Calculated properties

Within r2SCAN+U shifted to the HSE06 gap, Cd<sub>2</sub>MnPuO<sub>6</sub> (space group R-3) is found to have a calculated onset above band gap of 0.05 eV, an onset of direct absorption at 10 per μm of 2.50 eV, a direct absorption at 589 nm of 0.00 per μm and an efficiency of an ideal solar cell 0.5 μm thick by direct absorption of 12.5 %.

Cr2MnB2 (space group P4/mbm) was studied in r²SCAN, where its largest spin moment within a sphere equals 2.60 μB and its best other order less best altermagnet equals -39 meV per magnetic atom.

As measured, NiAl (Pm-3m) has a Poisson's ratio of 0.31 (single crystal, aggregate average of measured single-crystal constants). As measured, NiAl (B2, Pm-3m) has a density of 5.98 g/cm³. As measured, NiAl (Pm-3m) has a shear modulus of 76 GPa, a Young's modulus of 188 GPa and a bulk modulus of 158 GPa. nickel monoaluminide (space group C2/m) was studied in r²SCAN, where its shear modulus equals 81.6 GPa, its Young's modulus equals 211 GPa, its Poisson ratio equals 0.29, its density equals 5.96 g/cm³, its hydrostatic bulk modulus equals 168 GPa and its universal anisotropy index equals 1.9.

Within r²SCAN, SrCuP (space group P6<sub>3</sub>/mmc) is found to have a bulk modulus of 72 GPa.